Simulation summary

Fe$_{10}$AlGa$_5$ (Immm, no. 71) was studied in DFT (PBEsol), where its atomic volume equals 12.0 Å³ per atom.
Zr$_3$Te$_2$ (I4/mmm, no. 139) (under biaxial strain of -3% in the (001) plane) was studied in rev-vdW-DF2, where its atomic volume equals 24.2 Å³ per atom.
Within DFT (r2SCAN), Cs$_2$SnF$_2$I$_4$ (I4/mmm, no. 139) is found to have an atomic volume of 41.4 Å³ per atom.
CsLiTeBr$_4$Cl$_2$ (C2, no. 5) was studied in DFT (PBEsol), where its atomic volume equals 35.7 Å³ per atom.
Within rVV10, FeCoPd$_6$ (P4/mmm, no. 123) (under biaxial strain of -0.75% in the (001) plane) is found to have an atomic volume of 14.8 Å³ per atom.
ReTa$_{4}$Se$_{10}$ (Cm, No. 8) was studied in r²SCAN+D3(BJ), where its atomic volume equals 21.5 Å³ per atom.
Within MACE-MPA-0+D3(BJ) (machine-learned potential), LaAlP$_2$O$_6$ (R-3m, no. 166) (at 10 GPa) is found to have an atomic volume of 10.8 Å³ per atom.
Hf$_3$TiN$_2$ (Amm2, no. 38) (under biaxial strain of +0.5% in the (001) plane) was studied in PET-OMAD-S (machine-learned potential), where its atomic volume equals 14.4 Å³ per atom.
Within DFT (r2SCAN), NiAs-type ScTe (P6$_3$/mmc, no. 194) is found to have an atomic volume of 25.7 Å³ per atom.
Within MACE-MPA-0 (machine-learned potential), YPd$_5$Al$_4$ (P4/mmm, no. 123) (+1.5% axial strain in the [100] direction) is found to have an atomic volume of 15.8 Å³ per atom.
Within MS2, PtGe (P6$_3$/mmc, no. 194) is found to have an atomic volume of 16.8 Å³ per atom. When PtGe (Pnma) is measured, the volume is 16.08 Å³/atom (diffraction).
Within PET-OMAD-S+D3(BJ) (machine-learned potential), La$_2$CdPtO$_6$ (R-3, no. 148) (-2.4% axial strain in the [1-100] direction) is found to have an atomic volume of 13.4 Å³ per atom.
Within r²SCAN+SOC, La$_6$In$_2$SnGe (F222, no. 22) is found to have an atomic volume of 31.2 Å³ per atom.
Within DFT (PBEsol), CrPt6Cu (Fm-3m) (at 4 GPa) is found to have an atomic volume of 14.0 Å³ per atom.
Within BLYP+D3, Cu$_2$CdSiS$_2$Se$_2$ (Fmm2, no. 42) is found to have an atomic volume of 21.4 Å³ per atom.
SiC (P-4m2) was studied in GFN1-xTB (tight binding), where its atomic volume equals 11.3 Å³ per atom. Measurements on SiC (24-layer polytype, R3m) find a volume of 10.37 Å³/atom (diffraction).
HgCd3S4 (R3m) was studied in DFT (r2SCAN), where its atomic volume equals 25.6 Å³ per atom.
Within DFT (PBEsol), V5CuOs4 (P4/mmm) is found to have an atomic volume of 13.1 Å³ per atom.
SrMgGa$_4$ (P6/mmm, no. 191) was studied in DFT (PBEsol), where its atomic volume equals 20.9 Å³ per atom.
Within r²SCAN+D3(BJ)-ATM, C$_6$H$_{12}$S$_2$ (P-1, no. 2) is found to have an atomic volume of 10.0 Å³ per atom.
Within DFT (PBEsol), MnFeRhGe (F-43m) (-0.8% biaxial strain in the (111) plane) is found to have an atomic volume of 12.2 Å³ per atom.
Within PET-OMat-S (machine-learned potential), AgCd$_2$AlSe$_4$ (P1, no. 1) (ordering with P1 symmetry, 54% of pairs unlike) is found to have an atomic volume of 27.7 Å³ per atom.
Nb5W4Co (P4/mmm) (+3% biaxial strain in the (100) plane) was studied in hybrid DFT (HSE06) (remark: not the ground state; doubtful), where its atomic volume equals 16.8 Å³ per atom.
Pt$_8$Zr (I4/mmm, no. 139) was studied in DFT (r2SCAN), where its atomic volume equals 15.7 Å³ per atom.
RePd5Si (P4/mmm) was studied in DFT (PBEsol), where its atomic volume equals 14.7 Å³ per atom.
Within WC, alpha-Sn is found to have an atomic volume of 34.9 Å³ per atom. When Sn (Fd-3m) is measured, the volume is 34.19 Å³/atom (diffraction).
Li2InBS4 (Fmm2) was studied in DFT (r2SCAN), where its atomic volume equals 18.4 Å³ per atom.
Within LAK, LaPdAs (P-6m2) is found to have an atomic volume of 23.6 Å³ per atom.
Ta3ReS6Se2 (Imm2) (-3% biaxial strain in the (010) plane) was studied in r²SCAN+D3(BJ), where its atomic volume equals 18.7 Å³ per atom.
Within r²SCAN+D3(BJ), C22F14 (C2/m) (at 8 GPa) is found to have an atomic volume of 9.7 Å³ per atom. Experiment gives C22F14 (C2/m) at ambient pressure a volume of 12.50 Å³/atom (diffraction).
Gd$_2$AgZn (P4/mmm, no. 123) (under biaxial strain of +1% in the (001) plane) was studied in DFT (PBEsol), where its atomic volume equals 22.9 Å³ per atom.
Cs$_5$AuAsP (R-3m, no. 166) (ordering with R-3m symmetry, 100% of pairs unlike) was studied in DFT (PBEsol), where its atomic volume equals 37.4 Å³ per atom.